Ta3CN2 (Cm) by TPSS -> average DOS within approximately ±0.2 eV of the Fermi level 0.464 states/eV per atom
CuAgBr2 (P-4m2) by DFT (r2SCAN) -> calculated energy gap 0.74 eV
tetragonal SrMgAg5 (I-4m2) by DFT (PBEsol) -> average DOS within approximately ±0.2 eV of the Fermi level 0.395 states/eV per atom, G_Hill 25.60 GPa, Young's modulus (Voigt–Reuss–Hill average) 68.63 GPa, stiffness matrix element C11 104.1 GPa, stiffness matrix element C12 67.50 GPa, stiffness matrix element C13 43.10 GPa
orthorhombic KZrF5 (Immm) by DFT (PBEsol) -> formation energy -3.52 eV per atom
monoclinic PdAlTe4 (C2/m) by hybrid DFT (HSE06) -> formation energy -0.36 eV per atom
rhombohedral CrPtS2 (R-3m) by hybrid DFT (HSE06) (remark: doubtful: it relaxed to a cell whose proportions differ from the given one's by over 8%) -> average DOS within approximately ±0.2 eV of the Fermi level 0.222 states/eV per atom, spin polarization P close to the Fermi level 21.96 %, highest spin moment of any atom 2.870 Bohr magnetons
orthorhombic TiNbPtAl3 (Amm2) by PET-OMat-S (machine-learned potential) -> G_Hill 74.56 GPa, Young's modulus (Voigt–Reuss–Hill average) 189.9 GPa, polycrystalline Poisson's ratio ν (Hill average) 0.274, polycrystalline longitudinal sound velocity 5.734 km/s, polycrystalline transverse sound velocity 3.200 km/s, Debye temperature from elastic constants 422.3 K
monoclinic Pd5Sn (C2/m), -3% biaxial strain in the (010) plane by HSE12s -> mean atomic volume 15.2 Å3/atom
orthorhombic LiSiNO (Pmmn) by hybrid DFT (HSE06) (remark: doubtful: it includes the strain energy of another functional's geometry) -> formation energy -1.71 eV per atom
2H-tin disulfide (P-3m1), at 4.5 GPa by N12-SX -> calculated minimum direct band gap 2.964 eV; vs experiment: SnS2 (P-3m1) at ambient pressure: smallest direct gap = 2.88 eV (optical measurement)
hexagonal Sr3BPO3 (P6_3/mmc) by BLYP+D3(BJ) (remark: doubtful: it includes the strain energy of another functional's geometry) -> formation energy -2.69 eV per atom
orthorhombic Be4Te3O (Amm2) by DFT (PBEsol) -> mean atomic volume 18.5 Å3/atom
orthorhombic MoCu (Pmma) by DFT (PBEsol) -> lowest ω_opt(Γ) (< 0 if imaginary) -74.81 cm-1
MgTlAsCl6 (P312) by hybrid DFT (HSE06) -> lowest ω_opt(Γ) (< 0 if imaginary) 27.51 cm-1
tetragonal Ta2W2Cu (I4/mmm) by DFT (r2SCAN) -> average DOS within approximately ±0.2 eV of the Fermi level 0.613 states/eV per atom, ħω_p (directional average) 4.153 eV, ab-plane unscreened plasma frequency 4.455 eV, c-axis Drude plasma frequency 3.471 eV, product of resistivity and electron mean free path, averaged over directions 12.71 10⁻¹⁶ Ω m², (ρλ)_ab 11.37 10⁻¹⁶ Ω m²
monoclinic Be2Sn2PAs3 (C2) by PET-OMAD-S (machine-learned potential) -> formation energy -0.18 eV per atom
orthorhombic V2CuS4 (Imm2), at 20 GPa by MACE-MPA-0 (machine-learned potential) (remark: without LO-TO splitting) -> highest-frequency Γ mode without LO–TO splitting 449 cm-1
tetragonal HfPd2Cu (P4/mmm) by DFT (r2SCAN) (remark: without LO-TO splitting) -> highest-frequency Γ mode without LO–TO splitting 196 cm-1
cubic MgZrAuZn (F-43m) by DFT (PBEsol) -> lowest ω_opt(Γ) (< 0 if imaginary) 102.7 cm-1
orthorhombic Mo4C3Si (Pmm2) by DFT (PBEsol) -> mean atomic volume 11.3 Å3/atom
SrGeF6 (R-3) by DFT-LDA (remark: doubtful: it includes the strain energy of another functional's geometry) -> formation energy -3.26 eV per atom
tetragonal MnCu8 (I4/mmm) by DFT (PBEsol) (remark: not the ground state) -> average DOS within approximately ±0.2 eV of the Fermi level 0.449 states/eV per atom, spin polarization P close to the Fermi level -38.63 %, G_Hill 54.48 GPa, Young's modulus (Voigt–Reuss–Hill average) 146.6 GPa, stiffness matrix element C11 256.0 GPa, stiffness matrix element C12 78.27 GPa
CdI2-type vanadium diiodide by DD-r²SCANH -> highest spin moment of any atom 2.834 Bohr magnetons
monoclinic ordered GaP0.4As0.6 (C2) by r²SCAN+D3(BJ)-ATM (remark: doubtful: it includes the strain energy of another functional's geometry) -> formation energy -0.47 eV per atom